With r²SCAN, we obtain for intermetallic Hf<sub>2</sub>TiGa<sub>2</sub> [P4/mbm, #127] a shear modulus of 86.2 GPa, a Young's modulus of 211 GPa, a Poisson ratio of 0.22, a density of 9.82 g/cm³, a hydrostatic bulk modulus of 128 GPa and a universal anisotropy index of 0.48.

Calculations on ordered SrSn<sub>1.5</sub>Ge<sub>0.5</sub> [Pmm2, #25] with r²SCAN yield a shear modulus of 14.7 GPa, a Young's modulus of 38.9 GPa, a Poisson ratio of 0.32, a density of 5.30 g/cm³, a hydrostatic bulk modulus of 35.2 GPa and a universal anisotropy index of 2.5.

With r²SCAN, we obtain for the lanthanum vanadium oxide LaVO<sub>4</sub> [P2<sub>1</sub>/c, #14] a shear modulus of 42.5 GPa, a Young's modulus of 112 GPa, a Poisson ratio of 0.32, a density of 5.04 g/cm³, a hydrostatic bulk modulus of 105 GPa and a universal anisotropy index of 0.98. Experiment gives LaVO4 (P21/c) a bulk modulus of 106 GPa (equation of state).

Calculations on Tl2Fe2Cl7 [Cm] with r2SCAN+U+rVV10 yield a shear modulus of 3.3 GPa, a Young's modulus of 8.9 GPa, a Poisson ratio of 0.33, a density of 3.88 g/cm³, a hydrostatic bulk modulus of 7.3 GPa and a universal anisotropy index of 5.6.